DFT results

At the evGW0 level, TaBO4 (space group I41/amd) shows a theoretical energy band gap of 5.88 eV.

At the HSE06 level, Sr3Ga2O6 (space group I4/mmm) shows a theoretical energy band gap of 2.85 eV.

According to r²SCAN, Ga6 O14 Sr5 (space group P2₁/c, no. 14) has a theoretical energy band gap of 3.70 eV.

According to HSE06, Al1 As1 S1 Zn1 (space group Pmn2₁, no. 31) has a theoretical energy band gap of 2.55 eV.

At the HSE06 level, Al1 In2 N3 (space group Cmc2₁, no. 36) shows a theoretical energy band gap of 2.10 eV.

At the r²SCAN level, barium dititanate (BaTi₂O₅) (space group C2, no. 5) shows a theoretical energy band gap of 2.57 eV. As measured, it has a band gap of 3.4 eV (single crystal, optical absorption edge).

According to HSE06, Be2Ge2AsP3 (space group C2) has a theoretical energy band gap of 1.48 eV.

According to DD-r2SCANH with spin-orbit coupling, germanium tetrafluoride (GeF₄) (space group I-43m, no. 217) has a theoretical energy band gap of 12.33 eV.

At the HSE06 level, chalcopyrite BeGeAs₂ shows a theoretical energy band gap of 1.28 eV.

At the HSE06 level, As2 Ca1 P1 (space group P-1, no. 2) shows a theoretical energy band gap of 0.26 eV.

According to HSE06, TlInGa2Se4 (space group I422) has a theoretical energy band gap of 0.59 eV.

According to HSE06, Ba6BiP3 (space group P21/m) has a theoretical energy band gap of 0.97 eV.

At the QSGW level, β-aluminum arsenate shows a theoretical energy band gap of 9.79 eV.

At the HSE06 level, Na2SeO3 (space group P21/c) shows a theoretical energy band gap of 5.69 eV.